DFT results

1. cubic perovskite NbSrO3, [001] axis strained uniaxially by +2%: PET-OMat-S (machine-learned potential) volume 13.8 Å^3/atom; vs measured: unstrained NbSrO3 (Pnma): volume 13.07 Å³/atom (diffraction)
2. rubidium trisulfide (space group #36), under biaxial strain of -0.5% in the (100) plane: PET-OMat-S (machine-learned potential) volume 31.9 Å^3/atom; vs measured: unstrained Rb2S3 (Cmc21): volume 30.28 Å³/atom (diffraction)
3. TaPbGe2 (space group #25): PBEsol volume 25.1 Å^3/atom
4. TaWCSi (space group #160): r²SCAN volume 13.5 Å^3/atom
5. TiSnBa2O6 (space group #123), [100] axis strained uniaxially by +1%: rigid-ion Morse (force field) volume 13.5 Å^3/atom
6. SiPCl (space group #1), [001] axis strained uniaxially by +0.8%: r2SCAN+D3(BJ) volume 26.4 Å^3/atom
7. SrMgHfTiO6 (space group F-43m), at 4 GPa: PBEsol volume 12.1 Å^3/atom
8. ilmenite cadmium metastannate: PBEsol volume 13.1 Å^3/atom
9. aluminum antimonide (space group #166), under 2 GPa: rSCAN volume 22.0 Å^3/atom; vs measured: AlSb (F-43m) at ambient pressure: volume 28.86 Å³/atom (diffraction)
10. nickel: PBE volume 10.9 Å^3/atom; vs measured: volume 10.94 Å³/atom (293 K, diffraction)
11. Hf2TiS3Se3 (space group P3m1): PET-OMAD-S+D3(BJ) (machine-learned potential) volume 20.2 Å^3/atom
12. WMg (space group #65), under biaxial strain of -1% in the (010) plane: PBEsol volume 16.4 Å^3/atom; vs measured: unstrained WMg (P2/c): volume 32.58 Å³/atom (diffraction)
13. PdPt3Co4 (space group #47): PBEsol volume 12.9 Å^3/atom
14. ordered Sb0.5P0.5As2Ga2 (space group #8): PBE volume 25.0 Å^3/atom
15. Mn2Sr2O5 (space group #55), under biaxial strain of -0.75% in the (010) plane: r²SCAN (remark: not the ground state) volume 12.6 Å^3/atom; vs measured: unstrained Mn2Sr2O5 (Pbam): volume 12.58 Å³/atom (diffraction)
16. silicon: CHGNet 0.3.0 (machine-learned potential) volume 20.4 Å^3/atom; vs measured: volume 20.02 Å³/atom (300 K, diffraction)
17. Si2CGe (space group #8), under biaxial strain of +1.2% in the (010) plane: PBEsol volume 15.0 Å^3/atom
18. Au4Mn4Ho3 (space group #42): PBE volume 21.1 Å^3/atom
19. MnPrO2S (space group #123): PET-OMat-S (machine-learned potential) volume 15.1 Å^3/atom
20. orthorhombic zinc germanium nitride (space group #33), under biaxial strain of -1.2% in the (001) plane: PBE volume 11.5 Å^3/atom; vs measured: unstrained ZnGeN2 (Pna21): volume 11.40 Å³/atom (diffraction)
21. WCa2TeO8 (space group #82), under biaxial strain of -2% in the (100) plane: PBEsol volume 12.6 Å^3/atom
22. Cs2SnI6 (space group Fm-3m), -1% biaxial strain in the (110) plane: MACE-MPA-0 (machine-learned potential) volume 47.7 Å^3/atom; vs measured: unstrained Cs2SnI6 (Fm-3m): volume 43.67 Å³/atom (293 K, diffraction)
23. ordered WGe0.2Si1.8 (space group #44), [010] axis strained uniaxially by -2.4%: PET-OMAD-S (machine-learned potential) volume 13.3 Å^3/atom
24. GeSi2O6 (space group C222), at 12 GPa: SevenNet-0 (machine-learned potential) volume 13.5 Å^3/atom